Computed values

Within vdW-DF-cx, Al₄Pt₅PdSr₂ (Cmmm) (remark: doubtful) is found to have a mean density of states in a window of roughly ±0.4 eV centred on EF of 0.257 states/eV per atom.
CrWZrC (P-6m2) was studied in PBEsol+DMFT, where its largest lasting magnetic moment of any d shell in the paramagnetic regime equals 0.348 μB, its instantaneous d-shell moment (maximum over sites) equals 1.928 μB and its quasiparticle mass renormalization equals 1.165.
Within PET-OMat-S (machine-learned potential), Cd4SSeTe2 (C2/m) is found to have a lowest zone-center optical phonon frequency (negative if imaginary) of -38.83 cm^-1.
Within DFT-r2SCAN, Cr7Pb (I4/mmm) (on the lattice of Cr7Ga) (remark: doubtful) is found to have a net magnetic moment μ of 0.25 Bohr magnetons per atom.
Experimentally, TaYO4 (P2/c) has a volume of 12.25 Å³/atom (diffraction). Within DFT-r2SCAN, TaYO₄ (P-4m2) is found to have a mean atomic volume of 11.4 Å³/atom.
Within rSCAN, Ti₂Ba₃O₇ (Imm2) (biaxially strained by -1% in the (010) plane) (remark: doubtful) is found to have a hole effective mass mh* harmonically averaged over directions of 1.466 m0.
Within DFT-r2SCAN, AgAu5In4Sb4 (P-1) (+1.5% biaxial strain in the (100) plane) is found to have a mean density of states in a window of roughly ±0.4 eV centred on EF of 0.372 states/eV per atom, a strain energy per atom of 3.159 meV per atom and a mean in-plane normal stress in the tension-positive convention of 1.344 GPa.
Within DFT-PBEsol, BaLaS2Cl (P4/nmm) is found to have a mean atomic volume of 28.0 Å³/atom.